First-principles data

According to r2SCAN+U+rVV10, Cu2Ge3O8 in C2/m, no. 12 has a shear modulus of 51 GPa and a Young's modulus of 127 GPa.

According to r2SCAN, Ga2GeO5 in Pnnm, no. 58 has a shear modulus of 63 GPa and a Young's modulus of 163 GPa.

According to r2SCAN, the Zr-Be compound ZrBe2 in P6/mmm, no. 191 has a shear modulus of 101 GPa and a Young's modulus of 237 GPa.

According to PBEsol, the Li-Ni-Ga compound Li2NiGa in F-43m, no. 216 has a shear modulus of 39 GPa and a Young's modulus of 100 GPa.

According to r2SCAN, Li4Sc3Zr7Ir8Cu3Sn6Sb4 in Cm, no. 8 has a shear modulus of 69 GPa and a Young's modulus of 177 GPa.

According to r2SCAN+rVV10, Li3Zn2In3Se4S4 in P21/m, no. 11 has a shear modulus of 17 GPa and a Young's modulus of 45 GPa.

At the r2SCAN level, AlB2-type TaB2 shows a shear modulus of 210 GPa and a Young's modulus of 516 GPa. In experiments on it, the shear modulus is 228 GPa (powder) and the Young's modulus is 550 GPa.

According to r2SCAN+U, KNiMnSbO6 in P6322 has a shear modulus of 32 GPa and a Young's modulus of 82 GPa.